Simulation summary

crystal & space group & system & experimental value & theory & remark & result \\
\hline
Ga$_2$TeSe & P$\bar{6}$m2 & - & - & PET-OMat-S+D3(BJ) (machine-learned potential) & without LO-TO splitting & highest phonon wavenumber at q = 0 (without LO–TO splitting) 287 cm^-1 \\
Ca4GeTe2S3 & C2 & -2.4% uniaxial strain along [100], other dimensions held & - & r2SCAN & - & strain energy 5.037 meV/atom; uniaxial stress σ (positive in tension) -2.478 GPa \\
Ga$_4$Se$_3$S & P6$_3$mc & - & - & HSE06+D3 & - & computed band gap 2.02 eV \\
TiO$_2$(B) & C2/m & +6.75% shear, axes [001] and [010] & unstrained TiO2 (anatase, I41/amd): smallest direct gap 3.5 eV & HSE06 & - & computed direct gap E$_g$,dir 4.628 eV; strain energy 11.21 meV/atom; shear stress τ 4.518 GPa \\
ZrPdF$_6$ & R$\bar{3}$ & - & - & PET-MAD-S 1.6 (machine-learned potential) & - & volume 14.8 A^3/atom \\
CClN & I4mm & - & CClN (Pmmn): volume 21.63 Å³/atom (diffraction) & r²SCAN+D3(BJ) & doubtful & volume 23.4 A^3/atom \\
Ni$_3$Co$_3$FeMn & C2/m & - & - & r2SCAN & - & density of states N(E) averaged over approximately E$_F$ ± 0.2 eV 0.537 states/eV per atom; spin polarization ratio near the Fermi energy -47.03 %; maximum site-projected spin moment 3.491 μB \\
Cs$_4$TaV$_3$N$_8$ & P-4m2 & - & - & MACE-MPA-0 (machine-learned potential) & - & incompressibility 107 GPa \\
SeTe & C2/m & -1% biaxial strain in the (001) plane & - & optPBE-vdW & - & volume 31.8 A^3/atom \\
Hg$_2$CdS$_2$Se & C2 & - & - & rev-vdW-DF2 & - & volume 24.5 A^3/atom \\
Ir$_2$Si$_3$ & P$\bar{4}$c2 & - & - & r2SCAN & - & density 10.78 g/cc; average nearest-neighbor distance 2.393 Å; lattice parameter along the a axis 5.768 Å; lattice constant c 8.680 Å; mean distance between the Ir site and its first-shell neighbors 2.502 Å \\
Ge3Bi2Te6 & R3m & +1.5% uniaxial strain along [11-20], other dimensions held & unstrained Ge3Bi2Te6 (R-3m): band gap 0.24 eV (0 K) & rVV10 & - & computed band gap 0.00 eV \\